r²SCAN+rVV10 run on orthorhombic Rb2VI2Br4 [Fmmm] finished: mass density = 4.35 g cm⁻³, E_compound − E_competing phases = 53 meV/atom, cohesive energy (E_coh) = 3.04 eV atom⁻¹
r²SCAN+rVV10 run on monoclinic RbBSe3 [P21/c] finished: total magnetic moment per atom = 0.00 μ_B/atom
HSE06 run on orthorhombic Rb2KCoF6 [Immm] finished: bandgap calculated with the HSE06 hybrid functional = 4.19 eV
r²SCAN+rVV10 run on tetragonal CsAgCl3 [I4/mcm] finished: mean atomic volume = 26.8 Å³/atom [expt.: CsAgCl3 (I4/mmm): volume = 28.23 Å³/atom (diffraction)]